VNb2TaSi4 (Pmmm), P = 12 GPa; DFT-PBEsol; N(E) within ~0.2 eV of E_F: 0.550 states/eV per atom
Ag3CuS2 (I4_1/a), under biaxial strain of -1.6% in the (001) plane; DFT-r2SCAN; volume: 18.9 Å³ per atom; vs experiment: unstrained Ag3CuS2 (I41/amd): volume 18.41 Å³/atom (diffraction)